Calculated properties

According to r2SCAN+SOC, the point defect B_Si (site 2 of 2) in VSiC2 (P3m1) (1 in 8) (remark: doubtful: it includes the strain energy of another functional's geometry) has a substitution energy of 1.90 eV.
At the DFT-LDA level, Zn2Ag (P63/mmc) shows a calculated energy band gap of 0.00 eV.
At the TPSS level, Zr3HfO8 (P1) shows a hole effective mass mh* harmonically averaged over directions of 1.892 mₑ.
At the GGA-PBEsol level, Cs2SiF6 (Fm-3m) shows a me* of 0.50 mₑ.
According to GGA-PBE, the point defect H_i^0 in ZrN (I4/mmm) (under -0.75% of biaxial strain in the (001) plane, 32-atom cell, Zr-rich) has a defect formation energy of 1.47 eV.
At the PET-MAD-S 1.6 (machine-learned potential) level, Ga2AsN (P-4m2) shows a GH of 55.61 GPa, a Young's modulus (Voigt–Reuss–Hill average) of 142.3 GPa, an enthalpy of mixing ΔH_mix from the F-43m end members GaAs and GaN of 343.8 meV atom⁻¹, a Poisson's ratio (Voigt–Reuss–Hill average) of 0.279, a polycrystalline longitudinal sound velocity of 5.622 km/s and a polycrystalline transverse sound velocity of 3.112 km/s.
At the SevenNet-l3i5 (machine-learned potential) level, Al2Ga3PAs4 (R3m) shows an atomic volume of 23.1 Å3/atom.
At the LAK level, a (111) slab of Cs2GeCl6 (Fm-3m) (17.1 Å film) shows a calculated min. direct gap of 2.857 eV.
At the WC level, the (11-20) surface of InGaN2 (P3m1) (5.0 Å film) shows an ionization energy of 5.22 eV.
According to DFT-LDA, the point defect Pb_Bi (site 3 of 4) in a sheet of SnGeBi4Se8 (12.5% Pb) has a calculated HOMO-LUMO gap of 0.000 eV.
At the GGA-PBE level, CuCo (P-6m2) shows a magnetic moment per atom of 0.79 μB/atom.
At the RPBE level, the (010) surface of Na3ScCl6 (P21/c) (10.8 Å film) shows a calculated min. direct gap of 3.256 eV.
According to HSEsol, InTe (I4/mcm) has a calculated energy band gap of 0.00 eV. Measurements on InTe (I4/mcm) find a band gap of 0.4 eV (tetragonal TlSe-type, 77 K, scanning tunnelling spectroscopy).
At the r²SCAN level, YbNaS2 (R-3m) (remark: 4f levels left out) shows a calculated widest DOS gap near the Fermi level EF of 2.762 eV and a calculated HOMO-LUMO gap of 2.762 eV. Experimentally, YbNaS2 (R-3m) has an optical gap of 2.7 eV (roughly, at an unstated temperature, by optical absorption).
According to LAK, a 2D slab of WMo3S8 has an ionization energy of 6.10 eV.
According to SevenNet-l3i5 (machine-learned potential), the point defect V_Si^0 (next to 2 Nb, 5 Si and 3 W) in WNbSi4 (C2/m) (36-atom cell, from the pure elements) has a defect formation energy of 1.70 eV.
At the PBE0@PBE level, the (110) surface of InAlN2 (I-42d) (5.0 Å film) shows an electron affinity χ of 3.78 eV.
At the AM05 level, a (10-10) slab of TiNbN2 (P-3m1) (7.6 Å film) shows a work function Φ of 3.61 eV.
At the rev-vdW-DF2 level, a 2D slab of MnP2SnS6 (C2) (1 layer) shows an ionization energy of 5.69 eV.
According to GGA-PBEsol, the (001) surface of AuSb2 (Pa-3) (13.6 Å film) has a work function Φ of 4.33 eV.
According to HSE06@PBE, a (010) surface slab of Si2N2O (about 8 Å thick, with P for the outermost N) has a calculated min. direct gap of 2.416 eV.
According to vdW-DF-C09, a (001) slab of galena (PbS) (8.9 Å film) (remark: doubtful: it includes the strain energy of another functional's geometry) has a specific surface energy of 0.50 J/m2.
According to MACE-MPA-0 (machine-learned potential), Fe2GeS2Se (Pc) has a lowest q = 0 optical phonon frequency ν_opt (minus sign if imaginary) of 107.4 cm^-1.
At the GGA-PBE level, a (11-20) slab of L1₁-ordered CuPt (5.5 Å film) shows a work function Φ of 5.08 eV.